Experiment gives ZnCo2O4 (Fd-3m) a band gap of 1.3 eV (film, x-ray photoemission and absorption with optical spectroscopy). spinel ZnCo$_{2}$O$_{4}$ (geometry optimized at the r²SCAN+U level) was studied in G₀W₀@r2SCAN, plus r2SCAN's shift by spin-orbit coupling, where its theoretical smallest direct band-gap energy E$_{g}$,dir equals 2.60 eV.
Sb on Na's site in NaBa4Sb3O12 in Im-3m was studied in r2SCAN with HSE06 band edges (remark: further charges may be stable), where its E$_{ZPL}$ (electron capture, initial charge +3) equals 1.85 eV, its lattice relaxation energy for electron capture by the +3 charge state equals 0.51 eV, its average phonon energy ⟨ħω⟩ for electron trapping at a defect of charge +3 equals 56 meV, its PL band maximum ħω_max for radiative capture of a CBM electron in charge state +3 equals 1.35 eV and its 300 K emission peak width (FWHM) for capture of a CBM electron by the +3 charge state equals 0.45 eV.
Within r2SCAN meta-GGA, tetragonal La$_{2}$Ni$_{4}$AuGe$_{3}$ in P-4m2 is found to have an EFG tensor eigenvalue V$_{zz}$ for Au of 15.4 ×10²¹ V/m² and an electric field gradient asymmetry η at the gold nucleus of 0.00.
triclinic KMnH$_{2}$Cl$_{8}$ in P-1 was studied in r2SCAN+U+rVV10, where its magnetic moment at the Mn site equals 3.12 μB.
Within r2SCAN+rVV10 with HSE06 band edges, monolayer Bi2Te3 on Y(0001) (remark: the sheet didn't stay whole; this method failed a lab check: a barrier's change between two contacts, against spectra) is found to have a Schottky barrier Φ$_{n}$ of -0.739 eV and a Schottky barrier Φ$_{p}$ of 1.177 eV.
The 193Ir Mössbauer spectrum of tetragonal ScTiIr$_{2}$ in P4/mmm was studied in r2SCAN meta-GGA, where its quadrupole splitting (QS) at the Ir site equals 1.24 mm/s, its EFG tensor eigenvalue V$_{zz}$ for Ir equals 8.03 ×10²¹ V/m² and its electric field gradient asymmetry η at the iridium nucleus equals 0.00.
Within r2SCAN meta-GGA, alpha-Cu$_{2}$P$_{2}$O$_{7}$ (calculated at 300 K) is found to have a lattice thermal conductivity along the a axis of 2.6 W/mK, a b-direction phonon thermal conductivity k$_{ph}$ of 4.4 W/mK and a phonon thermal conductivity parallel to c of 3.3 W/mK.
Within r2SCAN meta-GGA, triclinic La$_{4}$FeGe in P-1 is found to have a net spin moment of 0.00 μB/atom.